{"compound": "CoNiSi4", "space_group": "P4/mmm", "system": "Cu_Ni defect, on 1 of 4 sublattice sites", "method": "r²SCAN", "unit-cell parameter a [angstrom]": 3.785, "lattice parameter c [angstrom]": 5.342, "doped-site bond distance d_avg, averaged over the 8 nearest neighbours [angstrom]": 2.372, "per-atom volume change ΔV/V0 [%]": 1.027}
{"compound": "tetragonal tungsten trioxide", "space_group": "P4/ncc", "measured": "a = 5.288, c = 7.863 Å (diffraction)", "method": "GGA-PBE", "unit-cell parameter a [angstrom]": 5.320, "lattice parameter c [angstrom]": 7.993}
{"compound": "MgTe2Zn", "space_group": "P3m1", "method": "GGA-PBEsol", "unit-cell parameter a [angstrom]": 4.403, "lattice parameter c [angstrom]": 7.300}
{"compound": "H3NaZn", "space_group": "Pm-3m", "method": "GGA-PBEsol", "unit-cell parameter a [angstrom]": 3.636, "density ρ [g/cm3]": 3.157, "mean NN distance [angstrom]": 1.969, "avg. distance from Zn to its 6 NNs [angstrom]": 1.818}
{"compound": "GaInTe2", "space_group": "R-3m", "system": "Sn_Ga defect, on 1 of 7 sublattice sites", "method": "GGA-PBEsol", "unit-cell parameter a [angstrom]": 4.283, "lattice parameter c [angstrom]": 20.64, "doped-site bond distance d_avg, averaged over the 6 nearest neighbours [angstrom]": 3.060, "per-atom volume change ΔV/V0 [%]": 1.747}
{"compound": "N6Nb3Ta2V", "space_group": "P3m1", "system": "O_N defect (site 6 of 6), 16.7% O doping", "method": "r²SCAN", "unit-cell parameter a [angstrom]": 2.927, "lattice parameter c [angstrom]": 17.25, "doped-site bond distance d_avg, averaged over the 6 nearest neighbours [angstrom]": 2.284, "per-atom volume change ΔV/V0 [%]": 1.676}
{"compound": "Zn2SeTe", "space_group": "P3m1", "method": "GGA-PBE", "unit-cell parameter a [angstrom]": 4.202, "lattice parameter c [angstrom]": 13.79}
{"compound": "AgCu3O2", "space_group": "R-3m", "method": "GGA-PBE", "remark": "doubtful", "unit-cell parameter a [angstrom]": 5.710, "lattice parameter c [angstrom]": 9.354}